DFT results

Experiment gives Al (Fm-3m) a volume of 16.60 Å³/atom (diffraction). hcp aluminum was studied in PET-MAD-S 1.6 (machine-learned potential), where its cell volume per atom equals 16.0 Å^3/atom. Within PET-OMat-S (machine-learned potential), BiTl<sub>2</sub>SbTe<sub>4</sub> (space group C2/m) (+1.5% strain applied along the [100] axis) is found to have a cell volume per atom of 36.0 Å^3/atom. In experiments on NiMg2 (P6222), the volume is 17.25 Å³/atom (diffraction). hexagonal NiMg<sub>2</sub> (space group P6<sub>2</sub>22) was studied in SevenNet-l3i5 (machine-learned potential), where its cell volume per atom equals 17.1 Å^3/atom. Within GGA-PBEsol, Cu<sub>3</sub>Co (space group Pmmm) is found to have a cell volume per atom of 11.1 Å^3/atom. As measured, RbF (Fm-3m) has a volume of 22.43 Å³/atom (diffraction). Within GGA-PBEsol, RbF (rubidium fluoride) (space group F-43m) is found to have a cell volume per atom of 29.3 Å^3/atom. In experiments on unstrained ZrO2 (P42/nmc), the volume is 11.13 Å³/atom (diffraction). tetragonal zirconia (biaxially strained by +2.4% in the (001) plane) was studied in GGA-PBEsol, where its cell volume per atom equals 11.5 Å^3/atom. Experiment gives InTe (Fm-3m) a volume of 29.22 Å³/atom (diffraction). NaCl-type indium monotelluride was studied in r2SCAN+D3(BJ)-ATM+SOC, where its cell volume per atom equals 29.8 Å^3/atom. ordered WS<sub>0.75</sub>Se<sub>1.25</sub> (space group Cm) (-1.5% strain applied along the [010] axis) was studied in GFN1-xTB (tight binding), where its cell volume per atom equals 17.9 Å^3/atom. Within GGA-PBEsol, ordered CaSe<sub>0.75</sub>Te<sub>0.25</sub> (space group Cm) is found to have a cell volume per atom of 36.3 Å^3/atom. In the lab, GaP (F-43m) at ambient pressure shows a volume of 20.24 Å³/atom (diffraction). Within rev-vdW-DF2, rock-salt gallium phosphide (1.5 GPa) is found to have a cell volume per atom of 16.7 Å^3/atom. Experiment gives LiCoO2 (R-3m) a volume of 8.06 Å³/atom (diffraction). Within PET-OMAD-S (machine-learned potential), layered lithium cobalt oxide (space group R-3m) is found to have a cell volume per atom of 7.9 Å^3/atom. Within DFT-LDA, CdK<sub>2</sub>F<sub>2</sub>Cl<sub>2</sub> (space group P4/mmm) is found to have a cell volume per atom of 22.5 Å^3/atom.